## SrPbHf₂O₆ (P4/nbm, No. 125)
mBJ results
hole mass (harmonic mean over directions): 1.335 m_e

## TiSiO4 (P-6m2), +1% uniaxial strain along [11-20]
DFT-PBE results
calculated smallest direct gap: 3.825 eV

## Ta₆C₅ (C2/m, No. 12), keeping the W₆C₅ lattice
DFT-PBEsol results
density of states within about 0.4 eV of the Fermi level: 0.284 states/eV per atom

## MnFe₂PtNi₈ (P4mm, No. 99)
DFT (r2SCAN) results
remark: doubtful: it includes the strain energy of another functional's geometry
formation energy: -0.19 eV per atom

## Li₃OCl (Pm3̄m, No. 221), ε_biax = +1.5% in the (111) plane
hybrid DFT (HSE06) results
calculated band gap: 6.40 eV

## ScPb₂NbO₆ (Pmm2, No. 25)
DFT (r2SCAN) results
calculated band gap: 2.72 eV
lab value: ScPb2NbO6 (alloy, Pm-3m): band gap = 3.2 eV (optical absorption edge)

## TaSiC₂ (P3m1, No. 156), -3.6% axial strain in the [0001] direction
SevenNet-l3i5 (machine-learned potential) results
volume: 12.1 Å³ per atom

## La3Al3N2O6 (Cm), -1.5% uniaxial strain along [010]
DFT-PBEsol results
electron effective mass: 0.46 electron masses

## NiGe₂ (Cmce, No. 64)
DFT (r2SCAN) results
lattice constant a: 10.83 Å
lattice constant b: 5.736 Å
lattice constant c: 5.724 Å
density: 7.617 g/cm³
mean distance to the nearest neighbour: 2.483 Å
shortest distance from Ge to its first shell of neighbours: 2.479 Å
lab value: a = 10.83, b = 5.763, c = 5.762 Å (on the paper's own axes)

## InScAl₂N₄ (P3m1, No. 156)
DFT (LDA) results
remark: doubtful: it includes the strain energy of another functional's geometry
formation energy: -1.32 eV per atom

## HfZrS₄ (P3̄m1, No. 164)
PBE+D3(BJ) results
remark: without LO-TO splitting
highest zone-center phonon: 352 cm⁻¹

## InGaN₂ (P3m1, No. 156)
PET-OMAD-S (machine-learned potential) results
volume: 13.4 Å³ per atom